First-principles data

* HfTiCu (101) (P4/mmm), 11.7 Å thin film: DFT-HSE06 computed energy band gap 0.00 eV
* ZrCuAl (P-62m): HSEsol computed energy band gap 0.00 eV
* PuCoC2 (Amm2): DFT-r2SCAN computed energy band gap 0.00 eV
* Ca2In2Bi3, slab cut parallel to the (001) plane, thickness ≈ 10 Å, indexed as {0001} in the underlying hexagonal cell: DFT-HSE06 computed energy band gap 0.00 eV
* zinc tantalate (ZnTa2O6) (P42/mnm), (100) face, 7.1 Å thin film: DFT-HSE06 computed energy band gap 4.83 eV; vs measured: bulk ZnTa2O6 (Pbcn): band gap = 4.36 eV
* germanium(II) iodide (GeI2) (R-3m), two-dimensional crystal, 2 ML: HISS computed energy band gap 3.00 eV; vs measured: bulk GeI2 (P-3m1): band gap = 2.59 eV (optical measurement)
* fluorite-type PtIn2 (311), 7.7 Å thin film: HSE12 computed energy band gap 0.00 eV
* Ba3Pd2PtMn3Ga3 (Cm): DFT (LDA) computed energy band gap 0.00 eV